DFT results

We ran PW91 on Pt3Fe (P4/mmm) (+3.6% biaxial strain in the (001) plane, other dimensions held) and found that its magnetic moment is 0.0 μB/atom. Measurements on unstrained Fe0.25Pt0.75 (alloy, Fm-3m) find a saturation moment per atom of 0.94 μB (4.2 K, magnetization).
We ran PBE+U on Ni3SrSi4O12 (C2) and found that its magnetic moment is 0.3 μB/atom.
We ran r2SCAN on Cr2Na3KF12 (P-4m2) and found that its magnetic moment is 0.2 μB/atom.
When Ni3Pt3Fe2 (P4mm) ((001) plane strained biaxially by +2%, remaining dimensions unchanged) is calculated with PBEsol, the magnetic moment is 1.2 μB/atom.